DFT results

When a (010) film of HfZrO4 (about 10 Å thick (on the ordered crystal's own axes)) is calculated with HSE06@PBE, the computed min. direct gap is 5.202 eV.
Measurements on bulk PbS0.5Se0.5 (alloy, Fm-3m) find a band gap of 0.33 eV (300 K). We ran DFT (PBEsol) on the (11-20) surface of Pb2SSe (P3m1) (10.1 Å film) and found that its computed min. direct gap is 1.386 eV.
When monoclinic Ga4TeSe3 (P2/m, No. 10) is calculated with DFT-LDA, the computed min. direct gap is 0.523 eV.
We ran HSE06@PBE on the (110) surface of ZrGeTe4 (Cmc21) (7.7 Å film) and found that its computed min. direct gap is 0.963 eV.
As measured, AlGaO3 (alloy, R-3c) has a band gap of 6.45 eV (film, XPS energy-loss onset). When a (0001)-oriented surface of rhombohedral AlGaO3 (R-3, No. 148) (8.9 Å thin film) is calculated with HSE06@PBE, the computed min. direct gap is 5.244 eV.
We ran HSE06@PBE on a (0001)-oriented surface of beta-germanium nitride (P63/m, No. 176) (6.2 Å thin film) and found that its computed min. direct gap is 2.184 eV.
We ran HSE06@PBE on a (11-20)-oriented surface of rhombohedral MgZrO3 (magnesium zirconate) (R3c, No. 161) (8.0 Å thin film) and found that its computed min. direct gap is 5.335 eV.
When ZnO (P63mc) is measured, the band gap is 3.2 eV (bulk). When body-centered tetragonal zinc oxide is calculated with MS2, the computed min. direct gap is 0.720 eV.